At the r²SCAN + spin-orbit coupling level, MoNi₃ [Pmmn] (a < b setting) (remark: not checked against measurements) shows an electron-phonon coupling constant λ of 0.322, a transport electron-phonon coupling constant λ_tr (along a) of 0.343, a transport electron-phonon coupling constant λ_tr (along b) of 0.312, a transport electron-phonon coupling constant λ_tr (along c) of 0.338 and a logarithmic average phonon energy ω_log of 21.8 meV.
According to DFT (PBEsol), theta-CuAl2 [I4/mcm] (remark: not checked against measurements) has an electron-phonon coupling constant λ of 0.378, a transport electron-phonon coupling constant λ_tr (along a) of 0.345, a transport electron-phonon coupling constant λ_tr (along c) of 0.379 and a logarithmic average phonon energy ω_log of 21.3 meV.
According to RPBE, SrNi3Ge2 [P63/mmc] (remark: not checked against measurements) has an electron-phonon coupling constant λ of 0.280, a transport electron-phonon coupling constant λ_tr (along a) of 0.285, a transport electron-phonon coupling constant λ_tr (along c) of 0.300 and a logarithmic average phonon energy ω_log of 11.8 meV.
According to r²SCAN + spin-orbit coupling, hexagonal rhodium monoboride (remark: not checked against measurements) has an electron-phonon coupling constant λ of 0.161, a transport electron-phonon coupling constant λ_tr (along a) of 0.181, a transport electron-phonon coupling constant λ_tr (along c) of 0.156 and a logarithmic average phonon energy ω_log of 24.4 meV.
According to r2SCAN meta-GGA, CsCl-type PdCu (remark: not checked against measurements) has an electron-phonon coupling constant λ of 0.0996, a transport electron-phonon coupling constant λ_tr of 0.146 and a logarithmic average phonon energy ω_log of 13.0 meV.
At the RPBE level, WC-type tantalum mononitride (remark: not checked against measurements) shows an electron-phonon coupling constant λ of 0.0373, a transport electron-phonon coupling constant λ_tr (along a) of 0.0372, a transport electron-phonon coupling constant λ_tr (along c) of 0.0412 and a logarithmic average phonon energy ω_log of 17.7 meV.
As measured, Cu (Fm-3m) has an electron–phonon coupling constant of 0.13 (tunnelling). At the r2SCAN meta-GGA level, Cu [Fm-3m] (remark: not checked against measurements) shows an electron-phonon coupling constant λ of 0.126, a transport electron-phonon coupling constant λ_tr of 0.130 and a logarithmic average phonon energy ω_log of 18.7 meV.
At the DFT (PBEsol) level, Pt₂Al₃ [P3̄m1] (remark: not checked against measurements) shows an electron-phonon coupling constant λ of 0.169, a transport electron-phonon coupling constant λ_tr (along a) of 0.169, a transport electron-phonon coupling constant λ_tr (along c) of 0.157 and a logarithmic average phonon energy ω_log of 19.9 meV.
According to DFT (PBEsol), LuOs₂Si₂ [I4/mmm] (remark: not checked against measurements) has an electron-phonon coupling constant λ of 0.358, a transport electron-phonon coupling constant λ_tr (along a) of 0.361, a transport electron-phonon coupling constant λ_tr (along c) of 0.392 and a logarithmic average phonon energy ω_log of 15.2 meV.
According to RPBE, MgNi₂Sn [Fm3̄m] (remark: not checked against measurements) has an electron-phonon coupling constant λ of 0.339, a transport electron-phonon coupling constant λ_tr of 0.379 and a logarithmic average phonon energy ω_log of 11.7 meV.
According to RPBE, MgAlSi [Pnma] (remark: not checked against measurements) has an electron-phonon coupling constant λ of 0.371, a transport electron-phonon coupling constant λ_tr (along a) of 0.357, a transport electron-phonon coupling constant λ_tr (along b) of 0.369, a transport electron-phonon coupling constant λ_tr (along c) of 0.368 and a logarithmic average phonon energy ω_log of 20.3 meV.
According to r2SCAN meta-GGA, Pd2Be [I4/mmm] (remark: not checked against measurements) has an electron-phonon coupling constant λ of 0.167, a transport electron-phonon coupling constant λ_tr (along a) of 0.149, a transport electron-phonon coupling constant λ_tr (along c) of 0.185 and a logarithmic average phonon energy ω_log of 20.1 meV.
In the lab, PtBi (P63/mmc) shows an electron–phonon coupling constant of 0.526 (by McMillan's formula from the critical temperature, on a single crystal). At the DFT (PBEsol) level, NiAs-type platinum monobismuthide [P6₃/mmc] (remark: not checked against measurements) shows an electron-phonon coupling constant λ of 0.486, a transport electron-phonon coupling constant λ_tr (along a) of 0.460, a transport electron-phonon coupling constant λ_tr (along c) of 0.511 and a logarithmic average phonon energy ω_log of 7.87 meV.
At the DFT (PBEsol) level, Li₂PtIn [F4̄3m] (remark: not checked against measurements) shows an electron-phonon coupling constant λ of 0.391, a transport electron-phonon coupling constant λ_tr of 0.393 and a logarithmic average phonon energy ω_log of 9.94 meV.
At the DFT (PBEsol) level, L12 zirconium trialuminide [Pm3̄m] (remark: not checked against measurements) shows an electron-phonon coupling constant λ of 0.369, a transport electron-phonon coupling constant λ_tr of 0.396 and a logarithmic average phonon energy ω_log of 24.1 meV.
According to r2SCAN meta-GGA, MoIr3 [P63/mmc] (remark: not checked against measurements) has an electron-phonon coupling constant λ of 0.405, a transport electron-phonon coupling constant λ_tr (along a) of 0.409, a transport electron-phonon coupling constant λ_tr (along c) of 0.423 and a logarithmic average phonon energy ω_log of 18.8 meV.
At the r2SCAN meta-GGA level, hexagonal molybdenum phosphide (remark: not checked against measurements) shows an electron-phonon coupling constant λ of 0.280, a transport electron-phonon coupling constant λ_tr (along a) of 0.325, a transport electron-phonon coupling constant λ_tr (along c) of 0.354 and a logarithmic average phonon energy ω_log of 28.8 meV.
According to r2SCAN meta-GGA, ScNi [Pm3̄m] (remark: not checked against measurements) has an electron-phonon coupling constant λ of 0.269, a transport electron-phonon coupling constant λ_tr of 0.324 and a logarithmic average phonon energy ω_log of 15.2 meV.
According to DFT (PBEsol), NiAs-type rhodium monotelluride (remark: not checked against measurements) has an electron-phonon coupling constant λ of 0.594, a transport electron-phonon coupling constant λ_tr (along a) of 0.588, a transport electron-phonon coupling constant λ_tr (along c) of 0.795 and a logarithmic average phonon energy ω_log of 11.3 meV.
According to RPBE, half-Heusler MgPtSb [F4̄3m] (remark: not checked against measurements) has an electron-phonon coupling constant λ of 0.462, a transport electron-phonon coupling constant λ_tr of 0.448 and a logarithmic average phonon energy ω_log of 10.4 meV.
According to r²SCAN + spin-orbit coupling, hexagonal ReB2 [P63/mmc] (remark: not checked against measurements) has an electron-phonon coupling constant λ of 0.234, a transport electron-phonon coupling constant λ_tr (along a) of 0.279, a transport electron-phonon coupling constant λ_tr (along c) of 0.262 and a logarithmic average phonon energy ω_log of 35.3 meV.
According to r²SCAN + spin-orbit coupling, L12 ScIr₃ (remark: not checked against measurements) has an electron-phonon coupling constant λ of 0.792, a transport electron-phonon coupling constant λ_tr of 0.765 and a logarithmic average phonon energy ω_log of 14.3 meV.
At the DFT (PBEsol) level, Mg2Ni3P [R-3m] (remark: not checked against measurements) shows an electron-phonon coupling constant λ of 0.325, a transport electron-phonon coupling constant λ_tr (along a) of 0.335, a transport electron-phonon coupling constant λ_tr (along c) of 0.408 and a logarithmic average phonon energy ω_log of 23.0 meV.
At the DFT (PBEsol) level, C15 Al₂Ca [Fd3̄m] (remark: not checked against measurements) shows an electron-phonon coupling constant λ of 0.331, a transport electron-phonon coupling constant λ_tr of 0.322 and a logarithmic average phonon energy ω_log of 24.0 meV.
At the DFT (PBEsol) level, MgAg₂Zn [Fm3̄m] (remark: not checked against measurements) shows an electron-phonon coupling constant λ of 0.309, a transport electron-phonon coupling constant λ_tr of 0.321 and a logarithmic average phonon energy ω_log of 10.3 meV.
According to DFT (PBEsol), Heusler ScNi₂In (remark: not checked against measurements) has an electron-phonon coupling constant λ of 0.318, a transport electron-phonon coupling constant λ_tr of 0.352 and a logarithmic average phonon energy ω_log of 13.3 meV.
At the DFT (PBEsol) level, CrB-type tungsten monoboride (remark: not checked against measurements) shows an electron-phonon coupling constant λ of 0.667, a transport electron-phonon coupling constant λ_tr (along a) of 0.703, a transport electron-phonon coupling constant λ_tr (along b) of 0.645, a transport electron-phonon coupling constant λ_tr (along c) of 0.744 and a logarithmic average phonon energy ω_log of 23.1 meV.
According to RPBE, niobium monosulfide [P6̄m2] (remark: not checked against measurements) has an electron-phonon coupling constant λ of 0.620, a transport electron-phonon coupling constant λ_tr (along a) of 0.694, a transport electron-phonon coupling constant λ_tr (along c) of 0.661 and a logarithmic average phonon energy ω_log of 22.0 meV.
According to RPBE, Ta₃B₂ [P4/mbm] (remark: not checked against measurements) has an electron-phonon coupling constant λ of 0.207, a transport electron-phonon coupling constant λ_tr (along a) of 0.215, a transport electron-phonon coupling constant λ_tr (along c) of 0.207 and a logarithmic average phonon energy ω_log of 25.5 meV.
According to RPBE, NbPd₂ [Immm] (remark: not checked against measurements) has an electron-phonon coupling constant λ of 0.389, a transport electron-phonon coupling constant λ_tr (along a) of 0.497, a transport electron-phonon coupling constant λ_tr (along b) of 0.354, a transport electron-phonon coupling constant λ_tr (along c) of 0.369 and a logarithmic average phonon energy ω_log of 15.2 meV.
According to RPBE, Nb₃Be₂ [P4/mbm] (remark: not checked against measurements) has an electron-phonon coupling constant λ of 0.683, a transport electron-phonon coupling constant λ_tr (along a) of 0.681, a transport electron-phonon coupling constant λ_tr (along c) of 0.704 and a logarithmic average phonon energy ω_log of 18.8 meV.
Experiment gives Li (phase not stated) an electron–phonon coupling constant of 0.25 (point-contact (transport-like) lambda, free-electron model, point-contact spectroscopy). According to r2SCAN meta-GGA, body-centered cubic metallic lithium (remark: not checked against measurements) has an electron-phonon coupling constant λ of 0.438, a transport electron-phonon coupling constant λ_tr of 0.513 and a logarithmic average phonon energy ω_log of 16.0 meV.